Fe3Sn (P63/mmc): calculated and measured properties

### Volume
| source | value | notes |
|---|---|---|
| PET-OMat-S (machine-learned potential) | 13.9 Å³/atom | calculated |
| OFR2 | 13.56 Å³/atom | calculated |
| CHGNet 0.3.0 (machine-learned potential) | 14.17 Å³/atom | calculated |
| DFT (r2SCAN) | 14.16 Å³/atom | calculated |
| WC | 13.31 Å³/atom | calculated |
| MACE-MPA-0 (machine-learned potential) | 14.18 Å³/atom | calculated |
| SevenNet-0 (machine-learned potential) | 13.87 Å³/atom | calculated |
| SevenNet-l3i5 (machine-learned potential) | 13.92 Å³/atom | calculated |
| DFT (PBEsol) | 13.19 Å³/atom | calculated |
| experiment | 13.98 Å³/atom | diffraction |

### Lattice constant c
| source | value | notes |
|---|---|---|
| DFT (PBEsol) | 4.253 Å | calculated |
| experiment | 4.349 Å | powder XRD |
| experiment | 4.36 Å | DO19 |
| experiment | 4.353 Å | powder, X-ray diffraction |

### Lattice constant a
| source | value | notes |
|---|---|---|
| DFT (PBEsol) | 5.352 Å | calculated |
| experiment | 5.462 Å | powder X-ray diffraction |
| experiment | 5.46 Å | DO19 |
| experiment | 5.463 Å | powder X-ray diffraction |

### Net moment
| source | value | notes |
|---|---|---|
| PBEsol+SOC | 1.64 μB/atom | calculated |
| LDA (VWN) | 1.595 μB/atom | calculated |
| DFT (PBEsol) | 1.64 μB/atom | calculated |
| DFT (r2SCAN) | 1.89 μB/atom | calculated |
| mBEEF | 1.862 μB/atom | calculated |
| TM | 1.701 μB/atom | calculated |
| DFT (LDA) | 1.554 μB/atom | calculated |
| OFR2 | 1.758 μB/atom | calculated |
| WC | 1.635 μB/atom | calculated |
| optB86b-vdW | 1.627 μB/atom | calculated |
| DFT (PBE) | 1.65 μB/atom | calculated |
| AM05 | 1.649 μB/atom | calculated |
| HSEsol | 2.129 μB/atom | calculated |
| hybrid DFT (HSE06) | 2.096 μB/atom | calculated |
| experiment | 1.7 μB | saturation moment per atom, single crystal, 2 K, SQUID magnetometry |